Task: estimate the HSE06 hybrid DFT result for Al$_{2}$Ga$_{2}$InSb$_{5}$ (#160).
Answer: calculated band-gap energy 0.8 eV

Q: What does DFT (PBEsol) give for SrZn2GaSi (I4mm)?
A: The volume is 19 Å³ per atom.

Q: What does DFT (PBEsol) give for SnSi4Ge2C (Pm) (+2% biaxial strain in the (001) plane, other dimensions held) (remark: without LO-TO splitting)?
A: The ω$_{max}$(Γ) is 727 cm^-1.

Task: estimate the r2SCAN meta-GGA result for In$_{4}$HgSb$_{4}$S (#160) (+2% uniaxial strain along [1-100]).
Answer: volume 34 Å³ per atom

Q: What does DFT (PBEsol) give for PbSe$_{2}$ (#205) (on the lattice of PbS2) (remark: doubtful)?
A: The density of electronic states g(E) within roughly 0.4 eV on either side of the Fermi level is 0.461 states/eV per atom.

Task: estimate the r2SCAN meta-GGA result for Cd$_{2}$Al$_{3}$ZnCa$_{3}$ (#189).
Answer: ρ 3.956 g/cc, average nearest-neighbour interatomic distance 2.878 Å, a 7.562 Å, lattice constant c 4.166 Å and average of the 9 shortest interatomic distances from the Cd site 3.081 Å

Task: estimate the r2SCAN meta-GGA result for Sr$_{6}$AsN (#12).
Answer: a 7.369 Å, b 12.97 Å, lattice constant c 7.018 Å, ρ 3.188 g/cc, average nearest-neighbour interatomic distance 2.715 Å and cell angle beta (conventional cell) 107.3 degrees

Q: What does DFT (PBEsol) give for H4PbNCl3 (R3) (+2.25% shear strain between [1-100] and [0001])?
A: The strain-induced change in total energy is 0.289 meV/atom and the shear stress σ$_{s}$ is 0.218 GPa.

Q: What does rSCAN give for 1T-PdTe$_{2}$?
A: The density of electronic states g(E) within roughly 0.2 eV on either side of the Fermi level is 0.461 states/eV per atom and the mean magnitude of the group velocity on the Fermi surface is 6.499 10⁵ m/s.

Task: estimate the HSE12s result for Sn2ZrS3Te3 (P3m1).
Answer: calculated band-gap energy 0.0 eV

Q: What does PBEsol+D3(BJ) give for AlAgSe$_{2}$ (#115)?
A: The volume is 23 Å³ per atom.
In experiments on AlAgSe2 (I-42d), the volume is 23.83 Å³/atom (diffraction).

Task: estimate the DFT (PBEsol) result for Al$_{5}$NbTaTi (#123).
Answer: volume 16 Å³ per atom

Task: estimate the rev-vdW-DF2 result for TlCdInI2Br4 (C2).
Answer: heat of formation -1.0 eV/atom

Q: What does SOGGA11-X give for SnSrO$_{3}$ (#167)?
A: The calculated band-gap energy is 5.6 eV.
Experiment gives SnSrO3 (Pnma) an optical gap of 4.1 eV (roughly, an indirect gap, at an unstated temperature).

Task: estimate the DFT (PBEsol) result for Cu$_{2}$ScYO$_{2}$Te$_{2}$ (#99) (on the lattice of YScCu2O2Se2) (remark: without LO-TO splitting).
Answer: ω$_{max}$(Γ) 552 cm^-1

Task: estimate the rev-vdW-DF2 result for AlCuMg (#107) (on the lattice of MgZnAl) (remark: doubtful).
Answer: mean magnitude of the group velocity on the Fermi surface 9.664 10⁵ m/s

Task: estimate the DFT-LDA result for In$_{2}$CoPd (#225).
Answer: magnetization M 0.1 μB per atom

Q: What does r2SCAN meta-GGA give for Zn$_{2}$CdMg$_{3}$Se$_{6}$ (#1)?
A: The heat of formation is -1.1 eV/atom.

Task: estimate the PET-OMat-S (machine-learned potential) result for Mo$_{3}$TiTa$_{2}$ (#123).
Answer: volume 17 Å³ per atom

Task: estimate the HSE06 hybrid DFT result for ZrCa$_{6}$Se$_{8}$ (#225) (+1.2% biaxial strain in the (111) plane).
Answer: calculated lowest direct bandgap 2.522 eV

Task: estimate the HISS+SOC result for Al$_{3}$InP$_{2}$SbAs (#38) (at 4.5 GPa).
Answer: calculated lowest direct bandgap 0.883 eV

Q: What does optB88-vdW give for PtIr2Cu3 (P-6m2) (+2.25% biaxial strain in the (0001) plane)?
A: The volume is 14 Å³ per atom.

Task: estimate the DFT (PBEsol) result for RhZr$_{2}$Mg (#99) (at 6 GPa).
Answer: density of electronic states g(E) within roughly 0.2 eV on either side of the Fermi level 0.465 states/eV per atom and mean magnitude of the group velocity on the Fermi surface 4.200 10⁵ m/s

Task: estimate the r2SCAN meta-GGA result for GaNaFr$_{2}$Cl$_{3}$F$_{3}$ (#42).
Answer: ρ 4.717 g/cc, average nearest-neighbour interatomic distance 2.395 Å, a 10.17 Å, b 10.30 Å, lattice constant c 9.442 Å and mean nearest-neighbor distance d$_{NN}$(F) 1.870 Å